DFT results

Crystal	Space group	Case	Theory	Remark	Mean atomic volume [Å³/atom]	observed
LaYAl2O6	I-42m	-	DFT-r2SCAN	-	10.5	-
monoclinic PdNiSi2	#11	(001) in-plane biaxial strain of -0.5%	DFT-PBEsol	-	13.2	-
rhombohedral Nb5Mo3	#155	-	AM05	-	17.0	-
hexagonal VAl	#187	(0001) in-plane biaxial strain of +4.5%	DFT-PBEsol	-	15.1	-
In	Fm-3m	-	PET-MAD-S 1.6 (machine-learned potential)	-	26.0	In (I4/mmm): volume 26.14 Å³/atom (diffraction)
tetragonal In3GaTe4	#121	-	DFT (LDA)	-	29.1	-
Nb2TiRuO8	P2/m	-	SevenNet-l3i5 (machine-learned potential)	-	11.6	-
cubic Al4SbP3	#215	-	MACE-MPA-0+D3(BJ) (machine-learned potential)	-	22.0	-
tetragonal Ag2SnBr4Cl2	#139	-	DFT-r2SCAN	-	27.1	-
tetragonal GeGa2Se2Te2	#119	-	SevenNet-0 (machine-learned potential)	-	26.0	-
L21 TbAu2In	-	-	MACE-MPA-0 (machine-learned potential)	-	21.6	volume 20.65 Å³/atom (diffraction)
monoclinic Ag2ZnV2F14	#12	-	PBE+U	-	13.7	-
hexagonal WMoS4	#187	(0001) in-plane biaxial strain of -1.5%	GFN1-xTB (tight binding)	doubtful: it relaxed to a cell whose proportions differ from the given one's by over 8%	16.9	-
orthorhombic NaAuSe	#67	-	SevenNet-l3i5 (machine-learned potential)	-	33.5	-
trigonal GaAlP2	#156	at a pressure of 0.5 GPa	GFN1-xTB (tight binding)	-	21.8	-
YH2Cl	P6/mmm	-	PET-OMAD-S (machine-learned potential)	-	16.3	-
trigonal AuInS2	#156	-	DFT-PBE	-	26.4	-
GdRh	Pm-3m	at 4 GPa	DFT-PBE	-	20.0	GdRh (Pm-3m) at ambient pressure: volume 20.27 Å³/atom (diffraction)
wurtzite cadmium sulphide	#186	at a pressure of 1 GPa	DFT-PBEsol	-	24.5	CdS (P63mc) at ambient pressure: volume 25.12 Å³/atom (diffraction)
tetragonal nickel disilicide	#139	-	GFN1-xTB (tight binding)	doubtful: it relaxed to a cell whose proportions differ from the given one's by over 8%	15.3	NiSi2 (Fm-3m): volume 13.17 Å³/atom (diffraction)
Mg2CdZnO4	C2/m	-1% biaxial strain in the (100) plane	DFT-r2SCAN	-	10.4	-
monoclinic Ti2MoFe	#10	+2% uniaxial deformation along [001]	EAM (force field)	-	15.5	-
3R-MoSSe	-	-	PBE+D3(BJ)	-	18.3	-
rhombohedral InBAsBi	#160	-	PBE+D3(BJ)	-	21.9	-